| Formula | Space group | Case | Method | Result | experiment |
|---|---|---|---|---|---|
| magnesium niobate | P42/mnm | - | SevenNet-l3i5 (machine-learned potential) | lowest q = 0 optical phonon frequency ν_opt (minus sign if imaginary) -103.6 cm⁻¹ | - |
| Hg2Cd4Se5Te | P3m1 | - | Stillinger-Weber (force field) | lowest q = 0 optical phonon frequency ν_opt (minus sign if imaginary) 27.25 cm⁻¹ | - |
| monoclinic indium monoselenide | - | - | r²SCAN+D3(BJ) | lowest q = 0 optical phonon frequency ν_opt (minus sign if imaginary) 62.29 cm⁻¹ | - |
| Sb7As | R3m | - | MACE-MPA-0 (machine-learned potential) | lowest q = 0 optical phonon frequency ν_opt (minus sign if imaginary) 45.82 cm⁻¹ | - |
| wurtzite cadmium sulfide | P63mc | biaxially strained by +1% in the (10-10) plane | GGA-PBEsol | lowest q = 0 optical phonon frequency ν_opt (minus sign if imaginary) 43.60 cm⁻¹ | - |
| 2H-tin disulfide | P-3m1 | -3% [11-20] uniaxial strain, lateral dimensions fixed | PBE+D3(BJ) | lowest q = 0 optical phonon frequency ν_opt (minus sign if imaginary) 199.1 cm⁻¹; ε_∞ (isotropic average) 8.436; static refractive index n(0) averaged over directions 2.905 | unstrained SnS2 (P-3m1): electronic permittivity 7.6 (in the basal plane), refractive index 2.16 (along c) |
| chalcopyrite copper indium diselenide | - | - | GGA-PBEsol | lowest q = 0 optical phonon frequency ν_opt (minus sign if imaginary) 56.37 cm⁻¹ | - |
| CrWO6 | Fm-3m | - | CHGNet 0.3.0 (machine-learned potential) | lowest q = 0 optical phonon frequency ν_opt (minus sign if imaginary) -158.1 cm⁻¹ | - |
| W3Li2O9 | P-3m1 | - | PET-OMAD-S (machine-learned potential) | lowest q = 0 optical phonon frequency ν_opt (minus sign if imaginary) -85.63 cm⁻¹ | - |
| Ge2P2Te | - | 2D slab, both in-plane lattice constants changed by -2.4% | GGA-PBEsol | lowest q = 0 optical phonon frequency ν_opt (minus sign if imaginary) 11.93 cm⁻¹ | - |
| Ga2PAs | P3m1 | - | GFN1-xTB (tight binding) | lowest q = 0 optical phonon frequency ν_opt (minus sign if imaginary) 59.25 cm⁻¹ | - |
| Cs2TaNbO6 | Fm-3m | - | MACE-MPA-0 (machine-learned potential) | lowest q = 0 optical phonon frequency ν_opt (minus sign if imaginary) -308.2 cm⁻¹ | - |
| CdY2S4 | I-42d | - | PET-OMAD-S (machine-learned potential) | lowest q = 0 optical phonon frequency ν_opt (minus sign if imaginary) 15.83 cm⁻¹ | - |
| Cd3SSeTe | P3m1 | - | PW91 | lowest q = 0 optical phonon frequency ν_opt (minus sign if imaginary) 28.81 cm⁻¹ | - |
| ZrGeSi2O8 | Imm2 | - | rigid-ion Morse (force field) | lowest q = 0 optical phonon frequency ν_opt (minus sign if imaginary) -249.8 cm⁻¹ | - |
| TaLuSe4 | P-4m2 | - | SevenNet-0 (machine-learned potential) | lowest q = 0 optical phonon frequency ν_opt (minus sign if imaginary) 44.83 cm⁻¹ | - |
| Sn2Ge5C | P3m1 | - | MACE-MPA-0 (machine-learned potential) | lowest q = 0 optical phonon frequency ν_opt (minus sign if imaginary) 36.57 cm⁻¹ | - |
| MoSi2-type CuHf2 | - | - | r2SCAN meta-GGA | lowest q = 0 optical phonon frequency ν_opt (minus sign if imaginary) 125.8 cm⁻¹ | - |
| TiZrSn2O6 | P4/mmm | in the Pb2ZrTiO6 lattice | GGA-PBEsol | lowest q = 0 optical phonon frequency ν_opt (minus sign if imaginary) -220.3 cm⁻¹ | - |
| AlInSb2 | Pmn21 | biaxially strained by +0.75% in the (100) plane | GGA-PBEsol | lowest q = 0 optical phonon frequency ν_opt (minus sign if imaginary) 28.40 cm⁻¹ | - |
| WTaCN | Pmm2 | - | GGA-PBEsol | lowest q = 0 optical phonon frequency ν_opt (minus sign if imaginary) 172.0 cm⁻¹ | - |
| B20 cobalt monosilicide | P213 | - | GGA-PBE | lowest q = 0 optical phonon frequency ν_opt (minus sign if imaginary) 188.0 cm⁻¹ | - |
| InAlAsBi | Pmm2 | - | GGA-PBE | lowest q = 0 optical phonon frequency ν_opt (minus sign if imaginary) 39.13 cm⁻¹ | - |
| PbSnSe2 | R-3m | - | PET-OMAD-S (machine-learned potential) | lowest q = 0 optical phonon frequency ν_opt (minus sign if imaginary) 34.81 cm⁻¹ | - |
| Pt4GeSi3 | Pm | - | MACE-MPA-0 (machine-learned potential) | lowest q = 0 optical phonon frequency ν_opt (minus sign if imaginary) 21.74 cm⁻¹ | - |
| SnCdPSb | R3m | - | PBE+D3(BJ) | lowest q = 0 optical phonon frequency ν_opt (minus sign if imaginary) 40.16 cm⁻¹ | - |
| GaInSc2S6 | R3 | - | vdW-DF-cx | lowest q = 0 optical phonon frequency ν_opt (minus sign if imaginary) 71.31 cm⁻¹ | - |
| frohbergite (iron ditelluride) | - | - | PET-OMat-S (machine-learned potential) | lowest q = 0 optical phonon frequency ν_opt (minus sign if imaginary) 105.9 cm⁻¹ | - |
| Al5GaSb6 | P3m1 | - | GGA-PBE | lowest q = 0 optical phonon frequency ν_opt (minus sign if imaginary) 29.50 cm⁻¹ | - |
| B2AsSb | P-4m2 | - | GGA-PBEsol | lowest q = 0 optical phonon frequency ν_opt (minus sign if imaginary) 152.2 cm⁻¹ | - |
| cuprite-type silver oxide | - | (001)-plane biaxial strain: -1.5%, cell clamped out of plane | PET-OMat-S (machine-learned potential) | lowest q = 0 optical phonon frequency ν_opt (minus sign if imaginary) 24.29 cm⁻¹ | - |
| Al5P4As | Imm2 | under uniaxial strain of -3% in the [100] direction | GGA-PBEsol | lowest q = 0 optical phonon frequency ν_opt (minus sign if imaginary) 82.70 cm⁻¹ | - |